First-principles data

r2SCAN predicts that Ca9Fe2N8 [C2/m, #12] has a bulk elastic modulus of 57 GPa.
r2SCAN gives Hf3AlC2 [C2/m] a bulk elastic modulus of 174 GPa.
r2SCAN gives Al2Mo3N6 [P6322] a bulk elastic modulus of 284 GPa.
r2SCAN gives MoPd2 [P63/mmc, #194] a bulk elastic modulus of 210 GPa.
r2SCAN+rVV10 gives alpha-Mg2C3 a bulk elastic modulus of 98 GPa. In experiments on Mg2C3 (C2/m), the bulk modulus is 103 GPa (powder, X-ray diffraction in a diamond anvil cell).
r2SCAN+rVV10 gives TaW17TcS35 [Cm, #8] a bulk elastic modulus of 63 GPa.
r2SCAN gives Na7CuGa8Si16O48 [C2, #5] a bulk elastic modulus of 130 GPa.
r2SCAN+rVV10 gives ReSeS [F-43m, #216] a bulk elastic modulus of 102 GPa.